When monoclinic YZnIn₂ (C2/m) is calculated with r2SCAN+D3(BJ)-ATM, the volume is 22.1 Å³ per atom.
We ran r²SCAN on cubic Sc₃SnO (Pm-3m) and found that its energy of formation is -1.64 eV per atom.
We ran SevenNet-l3i5 (machine-learned potential) on tetragonal VNi₂Si₃ (P-4m2) and found that its energy of formation is -0.34 eV per atom.
When trigonal RaCd₂Bi₂ (P-3m1) is calculated with HISS, the density of states within about 0.2 eV of the Fermi level is 0.028 states/eV per atom.
When Ni5Si (Cmmm) is calculated with PET-OMat-S (machine-learned potential), the volume is 10.7 Å³ per atom.
When orthorhombic Mg₂TiAl (F222) is calculated with RPA@PBEsol (remark: doubtful: it includes the strain energy of another functional's geometry), the energy of mixing from Ti3Al and Mg3Al in the I4/mmm structure is 120.8 meV/atom.
When orthorhombic Ru₂PtNi (Pmm2) is calculated with PBEsol, the lowest optical phonon at the zone centre (negative if imaginary) is 115.3 cm⁻¹, the electron-phonon coupling constant λ is 0.358 and the electrons' mean free path at 300 K is 6.089 nm.
We ran optB88-vdW on orthorhombic InAl₃P₂Bi₂ (Amm2) and found that its highest zone-centre vibration of the computed cell is 345.7 cm⁻¹.
We ran PBEsol on HfAl2Mn3 (P4/mmm) (+3.6% shear strain between [100] and [001]) and found that its calculated band gap is 0.00 eV.
We ran TPSS on Hf₂InC MAX phase (at 16 GPa) and found that its density of states within about 0.2 eV of the Fermi level is 0.244 states/eV per atom.
We ran r²SCAN on NaAg3ZrS4 (P-43m) and found that its static permittivity is 6.8.
We ran HSE06 on hexagonal BaHSI (P6₃mc) and found that its calculated band gap is 4.94 eV.
When tetragonal CsInF₂Cl₂ (P4/mmm) is calculated with r²SCAN, the energy of formation is -2.35 eV per atom.
When trigonal MgCd₃S₄ (P3m1) (-1.5% uniaxial strain along [0001]) is calculated with HSEsol, the calculated band gap is 2.52 eV.
When rhombohedral Sc₂In₂O (R-3m) is calculated with optPBE-vdW, the density of states within about 0.2 eV of the Fermi level is 0.459 states/eV per atom.
We ran EAM (force field) on tetrataenite (NiFe) (-1.5% uniaxial strain along [100]) and found that its energy relative to the unstrained cell is 1.879 meV/atom and its uniaxial stress, positive in tension is -4.010 GPa.
We ran PBEsol on AgSn2 (P63/mmc) (on the lattice of AgIn2) and found that its resistivity times mean free path, ρλ (along c) is 9.702 10⁻¹⁶ Ω m².
We ran LDA on monoclinic Cd₂Hg₂SeSTe₂ (Pm) and found that its volume is 29.2 Å³ per atom.
We ran PBEsol on tetragonal Ba₂MgSe₂Cl₂ (I4/mmm) and found that its calculated band gap is 2.20 eV.
When Y3In2Al (P4/mmm) is calculated with r²SCAN (remark: doubtful), the Drude plasma energy (along c) is 2.614 eV.
When ZnO (P63mc) is measured, the highest zone-centre phonon is 552 cm⁻¹ (the silent B1 mode, at 10 K, by inelastic neutron scattering, on a single crystal). We ran LDA on wurtzite ZnO (-1% biaxial strain in the (10-10) plane) (remark: without LO-TO splitting) and found that its top optical phonon is 553 cm⁻¹.
As measured, unstrained SiC (3C, F-43m) has a smallest direct gap of 6.0 eV (298 K). We ran GFN1-xTB (tight binding) on 4H-SiC (-1% biaxial strain in the (10-10) plane) and found that its calculated smallest direct gap is 3.106 eV.
When tetragonal Pb₄S₂SeTe (I-4m2) is calculated with PBEsol, the lowest optical phonon at the zone centre (negative if imaginary) is -37.28 cm⁻¹.
When tetragonal CGe₂Si₅ (I-42m) (+1.5% shear strain between [110] and [001]) is calculated with HSE06 (remark: without LO-TO splitting), the top optical phonon is 695 cm⁻¹.
In the lab, unstrained GeO2 (rutile, P42/mnm) shows a band gap of 4.68 eV. We ran DSH on rutile GeO2 (P42/mnm) (+1.8% shear strain between [001] and [100]) (remark: doubtful: the cell may not be fully relaxed) and found that its calculated smallest direct gap is 5.122 eV.
When Sr2PdCuAs2 (P-6m2) is calculated with WC, the volume is 22.6 Å³ per atom.
As measured, unstrained AgAlSe2 (chalcopyrite, I-42d) has a refractive index of 2.47. When chalcopyrite AgAlSe₂ (+2% uniaxial strain along [001]) is calculated with HLE16, the mean electronic relative permittivity is 4.890 and the long-wavelength refractive index (mean over directions) is 2.211.
We ran PBEsol on monoclinic Ag₂Zn₂TeO₆ (C2/m) (at 4 GPa) and found that its lowest optical phonon at the zone centre (negative if imaginary) is 52.46 cm⁻¹.
When tetragonal Zr₄Ti₄SiGe₃ (I4mm) is calculated with PBEsol, the density of states within about 0.4 eV of the Fermi level is 0.823 states/eV per atom.
When rhombohedral NiCu₂In₄ (R-3m) (+2% biaxial strain in the (0001) plane) is calculated with AM05, the calculated band gap is 0.00 eV.
We ran vdW-DF-cx on rhombohedral CaCd₃Ru₂Zn₆ (R3m) (remark: doubtful: it includes the strain energy of another functional's geometry) and found that its energy of mixing from Ca2RuZn3 and Cd2RuZn3 in the R-3m structure is -21.60 meV/atom.
We ran HSE06 on trigonal Y₃ScC₂Se₂ (P3m1) and found that its calculated band gap is 0.42 eV.